Computed values

Within r2SCAN+rVV10, orthorhombic AgCeBaSe₃ in Cmcm, #63 is found to have a volume of 28.2 A^3/atom.

Within r2SCAN+U, monoclinic Mn₂Ba₃Ge₄O₁₄ in C2, #5 is found to have a volume of 14.5 A^3/atom.

orthorhombic Bi₃Ba₇N₂ in Cmmm, #65 was studied in r2SCAN+rVV10, where its volume equals 34.4 A^3/atom.

Within r²SCAN, MnFe5 in Amm2 is found to have a volume of 12.6 A^3/atom.

monoclinic PuRbGeS₃ in P2₁/m, #11 was studied in r2SCAN+rVV10, where its volume equals 28.7 A^3/atom.

Measurements on GaBr3 (P21/c) find a volume of 32.76 Å³/atom (diffraction). Within r2SCAN+rVV10, monoclinic GaBr₃ in P2₁/c, #14 is found to have a volume of 31.6 A^3/atom.

monoclinic PuAgF₅ in C2/c, #15 was studied in r2SCAN+U, where its volume equals 14.4 A^3/atom.

hexagonal Co₁₂Sc₂As₇ in P6̄, #174 was studied in r²SCAN, where its volume equals 12.8 A^3/atom.

orthorhombic Bi₂Rh₂NbSc in Pmn2₁, #31 was studied in r²SCAN, where its volume equals 21.2 A^3/atom.

Within r²SCAN, monoclinic Sn₃AlBa₃ in C2/m, #12 is found to have a volume of 36.0 A^3/atom.

Within r²SCAN, Co2NiPt3 in Cmmm is found to have a volume of 13.3 A^3/atom.

orthorhombic Mo₆Nb₅Zr in Immm, #71 was studied in r²SCAN, where its volume equals 16.9 A^3/atom.

Within r²SCAN, orthorhombic Ta₃Ti₃Si₄ in Amm2, #38 is found to have a volume of 15.3 A^3/atom.

Within r²SCAN, NiCu3 in I4/mmm is found to have a volume of 11.1 A^3/atom.

rhombohedral Zn₂Rh₃Si₂ in R3̄m, #166 was studied in r²SCAN, where its volume equals 14.1 A^3/atom.

Within r²SCAN, Pd2TiSi in Cmcm is found to have a volume of 14.8 A^3/atom.